DFT results

B3LYP predicts that monazite LaPO4 has a bulk elastic modulus of 106 GPa. In the lab, it shows a bulk modulus of 125 GPa (single crystal, high-pressure single-crystal X-ray diffraction). PET-OMat (a learned potential that was trained on PBE), at its own relaxed structure and not DFT's gives LaNi in Cmcm an E_form of -0.32 eV/atom. When it is measured, the formation enthalpy is -0.257 eV/atom (CrB type). BLYP predicts that 2MC-Sb5O7I (remark: it relaxed far from the starting structure) has a lattice parameter along the a axis of 7.356 Å, a b lattice parameter of 14.533 Å, a lattice parameter c of 14.449 Å and a lattice angle β of 122.25 degrees. BLYP predicts that Ag3Ba4Ge20 in Pm-3n has a longitudinal velocity of sound of 3.36 km/s, a transverse sound velocity of 1.66 km/s and a Debye temperature of 186 K. In experiments on Ag3Ba4Ge20 (Pm-3n), the Debye temperature is 240 K (type-I clathrate, diffraction, single-crystal XRD ADPs). r2SCAN0 predicts that millerite (NiS) in R3m has a lattice parameter along the a axis of 9.969 Å and a lattice parameter c of 3.165 Å. Measurements on it find a = 9.612 Å (millerite). vdW-DF3-opt2 gives K4Si23 clathrate a mean atomic volume of 20.2 A^3/atom. Measurements on K4Si23 (Pm-3n) find a volume of 20.24 Å³/atom (diffraction). HSE06+D3 gives Ir2S3 in Pbcn a calculated band gap of 1.87 eV. DFT (r2SCAN) predicts that Ag2Gd in I4/mmm has a lattice parameter along the a axis of 3.744 Å and a lattice parameter c of 9.342 Å. Experiment gives it a = 3.726 Å (C11 type). LAK predicts that RbClO3 in R3m has a mean atomic volume of 16.7 A^3/atom. Experimentally, it has a volume of 17.51 Å³/atom (diffraction). DFT-PBE predicts that CdI2-type MgI2 in P-3m1 has a mean atomic volume of 40.1 A^3/atom. Experimentally, it has a volume of 34.18 Å³/atom (150 K, diffraction). PBE0 predicts that CrCl2 in Pnnm has an E_form of -1.48 eV/atom. In experiments on CrCl2 (Pnnm), the formation enthalpy is -94.56 kcal/mol, or -1.367 eV/atom (298 K). r2SCAN, corrected for spin-orbit coupling gives Cs2In2Te6O16 in P-1 a calculated minimum direct band gap of 3.58 eV. DFT (r2SCAN) gives Cu3Au-type Pt3Cr an energy required to separate the solid into free neutral atoms of 5.47 eV/atom. BEEF-vdW predicts that Mo has a magnetization M of 0.00 μB/atom. r2SCAN0 predicts that ThOS in P4/nmm has a mean atomic volume of 17.7 A^3/atom. Measurements on ThOS (P4/nmm) find a volume of 17.62 Å³/atom (100 K, diffraction). HSEsol predicts that 1T-ZrS2 in P-3m1 has a lattice parameter along the a axis of 3.643 Å and a lattice parameter c of 5.997 Å. In experiments on it, a = 3.66, c = 5.825 Å (hexagonal). OFR2 gives orthorhombic GeS2 in Fdd2 a mean atomic volume of 25.7 A^3/atom. Experimentally, GeS2 (Fdd2) has a volume of 24.82 Å³/atom (diffraction). vdW-DF2 gives PtGd in Pnma a spin moment per Gd atom of 6.92 μ_B. DFT (r2SCAN) predicts that MgCaSi2O6 diopside has an effective isotropic shear modulus μ of 74.7 GPa, a tensile modulus (isotropic) of 185 GPa, an elastic constant C11 of 218 GPa, an elastic constant C12 of 75.9 GPa, an elastic constant C13 of 60.4 GPa and an elastic constant C33 of 283 GPa. In the lab, it shows a shear modulus of 67 GPa (clinopyroxene, 298 K) and a Young's modulus of 165 GPa (diopside, polycrystal, quasi-isotropic average). MS2 gives η-AuSn4 in Ccce a mean atomic volume of 25.6 A^3/atom. When AuSn4 (Aea2) is measured, the volume is 24.84 Å³/atom (diffraction). DFT (r2SCAN) gives Be2C in Fm-3m a mean atomic volume of 6.8 A^3/atom. As measured, it has a volume of 6.77 Å³/atom (diffraction). DFT-PBEsol predicts that MoOCl2 in C2/m has a mean atomic volume of 20.0 A^3/atom. B3LYP gives GdCd4O10B3 in Cm a mean atomic volume of 12.5 A^3/atom. Experimentally, it has a volume of 12.04 Å³/atom (293 K, diffraction). optB88-vdW predicts that InO3H3 in R-3 has a calculated band gap of 2.82 eV. Experiment gives InO3H3 (Im-3) a band gap of 5.15 eV. DFT-PBEsol predicts that YbPO4 in I41/amd has a magnetization M of 0.17 μB/atom. PBE0 gives Ce15B8N25 in R-3c a spin moment per Ce atom of 0.93 μ_B. optB88-vdW gives L12 Pd3Fe a magnetization M of 1.06 μB/atom. In experiments on it, the saturation moment per atom is 1.09 μB (experimental moment per formula unit). PBE+D3 gives CuCs2Cl4 in Pnma a mean atomic volume of 32.7 A^3/atom. Measurements on CuCs2Cl4 (Pnma) find a volume of 32.86 Å³/atom (diffraction). BEEF-vdW predicts that γ-WAg2O4 in Fd-3m has a lattice parameter along the a axis of 9.585 Å. Measurements on it find a = 9.335 Å (powder X-ray diffraction). HSE06+D3 gives cubic La2O3 in Ia-3 a mean atomic volume of 17.8 A^3/atom. Experiment gives La2O3 (Ia-3) a volume of 18.62 Å³/atom (diffraction). HSEsol predicts that Ta5Ge3 in I4/mcm has a mean atomic volume of 16.1 A^3/atom. DFT-PBEsol predicts that double perovskite Ba2MgWO6 in Fm-3m has a mean atomic volume of 13.1 A^3/atom. Experiment gives Ba2MgWO6 (Fm-3m) a volume of 13.35 Å³/atom (diffraction).